formula & symmetry & case & experiment & functional & remark & result \\
\hline
gallium phosphide & F$\bar{4}$3m & in the unit cell of InP & unstrained GaP (zincblende, F-43m): shear modulus = 58 GPa (isotropic polycrystal average), Young's modulus = 142.9 GPa (isotropic polycrystal average), Poisson's ratio = 0.307 & PET-OMat-S (machine-learned potential) & - & polycrystalline shear modulus in the Voigt-Reuss-Hill approximation 33.09 GPa; Hill-averaged Young's modulus 61.58 GPa; second-order elastic constant C$_{11}$ 58.56 GPa; second-order elastic constant C$_{12}$ -2.24 GPa; second-order elastic constant C$_{44}$ 35.01 GPa; ν (Hill average) -0.069 \\
Bi1 Sb1 Te3 & P3m1 & external pressure of 0.5 GPa & - & r²SCAN+D3(BJ) & - & unit-cell parameter a 4.324 Å; length of lattice vector c 30.80 Å; density 7.128 g/cc; mean NN distance 3.058 Å; shortest Sb–neighbor distance in the first coordination shell 3.003 Å; maximum distance from Sb to its first-shell neighbors 3.163 Å \\
Mo1 S3 Se1 Ta1 & P3m1 & - & - & PBE+D3(BJ) & - & unit-cell parameter a 3.259 Å; length of lattice vector c 12.13 Å; density 6.726 g/cc; mean NN distance 2.455 Å; shortest Ta–neighbor distance in the first coordination shell 2.457 Å; maximum distance from Ta to its first-shell neighbors 2.460 Å \\
Cd1 Pb1 Si1 & P6$_{3}$/mmc & - & - & PET-MAD-S 1.6 (machine-learned potential) & - & cell volume per atom 23.5 Å^3/atom \\
lithium tantalate & P4/mbm & - & LiTaO3 (rhombohedral, R3c): formation enthalpy = -1416 kJ/mol (powder, 298 K, oxide melt solution calorimetry with thermochemical cycle) & r²SCAN+rVV10 & doubtful: it includes the strain energy of another functional's geometry & E$_{form}$ -2.90 eV per atom \\
Bi1 Sb3 Te6 & - & two-dimensional crystal & - & RPBE & - & electron affinity 4.38 eV \\
Cd1 Mn1 S1 Se1 & R3m & - & - & PET-OMat-S (machine-learned potential) & - & E$_{form}$ -0.45 eV per atom \\
Ge3 Pb1 & P$\bar{6}$m2 & - & - & DFT (PBE) & - & second-order elastic constant C$_{33}$ 92.13 GPa; second-order elastic constant C$_{44}$ 21.53 GPa; ν (Hill average) 0.269; polycrystalline longitudinal sound velocity 3.552 km s⁻¹; isotropic aggregate V$_{S}$ 1.997 km s⁻¹; elastic-constant Debye temperature T$_{D}$ 216.3 K \\
fcc niobium & - & - & Nb (bc cubic, Im-3m): density = 8.57 g/cm³ (293 K) & DFT (PBEsol) & - & density 8.516 g/cc; mean NN distance 2.948 Å; unit-cell parameter a 4.169 Å; average nearest-neighbor distance at the 12-coordinate Nb site 2.948 Å \\
LiPbAlBi2 & Pmmm & +2.4% biaxial strain in the (001) plane & - & DFT-LDA & - & E(ε) − E(0) 3.090 meV per atom; average in-plane stress (tensile positive) 0.544 GPa \\
rock salt indium arsenide & Fm$\bar{3}$m & - & InAs (F-43m): volume = 27.79 Å³/atom (diffraction) & DFT (PBE) & - & cell volume per atom 23.8 Å^3/atom \\
S1 Se2 Te2 Zn5 & R3m & +1.2% uniaxial deformation along [11$\bar{2}$0] & - & PBE+D3(BJ) & - & calculated E$_{g}$^dir 0.316 eV \\
Al1 Ga2 P3 & Cm & - & - & DFT (PBEsol) & - & total energy with respect to the Imm2-ordered phase -0.231 meV per atom \\
As1 Br2 Cu1 I2 & P2/m & external pressure of 1.5 GPa & - & DFT-LDA & - & cell volume per atom 25.2 Å^3/atom \\
C5 Ta4 W1 & I4/m & - & - & r2SCAN meta-GGA & - & calculated E$_{gap}$ 0.00 eV \\
Mo1 N3 Zr2 & P$\bar{3}$m1 & in the unit cell of HfZr$_{2}$N$_{3}$ & - & DFT-LDA & - & mean NN distance 2.240 Å; average nearest-neighbor distance at the 6-coordinate Mo site 2.209 Å \\
Ba2TiSnO6 & P4/mmm & +1.5% biaxial strain in the (001) plane & - & DFT (PBEsol) & - & E(ε) − E(0) 5.500 meV per atom; average in-plane stress (tensile positive) 4.497 GPa \\
C2 Nb1 W1 & R$\bar{3}$m & - & - & DFT (PBE) & - & density 11.47 g/cc; mean NN distance 2.199 Å; unit-cell parameter a 3.134 Å; length of lattice vector c 30.71 Å; average nearest-neighbor distance at the 6-coordinate W site 2.193 Å \\
Hf4 S1 Se7 & Cm & - & - & MACE-MPA-0+D3(BJ) (machine-learned potential) & - & E$_{form}$ -1.42 eV per atom \\
Cs1 Cu1 Na2 Te2 & P4mm & - & - & DFT (PBEsol) & - & hole conductivity effective mass (directional harmonic mean) 0.443 m_0 \\
SnCdSeTe & P4/mmm & - & - & DFT (PBEsol) & - & average DOS within approximately ±0.2 eV of the Fermi level 0.189 states/eV per atom; ⟨v$_{F}$⟩ 7.289 10⁵ m/s \\
InGaPSb & R3m & - & - & DFT (PBE) & - & unit-cell parameter a 4.286 Å; length of lattice vector c 21.42 Å; density 4.929 g/cc; mean NN distance 2.594 Å \\
Al1 Ga3 N4 & Pm & +2% isotropic strain within the (001) plane & - & DFT (PBEsol) & - & maximum distance from Ga to its first-shell neighbors 1.990 Å; strain component in the direction normal to (001) -1.222 % \\
Al2 Ga1 & I4/mmm & external pressure of 2.5 GPa & - & DFT (PBEsol) & - & average DOS within approximately ±0.2 eV of the Fermi level 0.386 states/eV per atom \\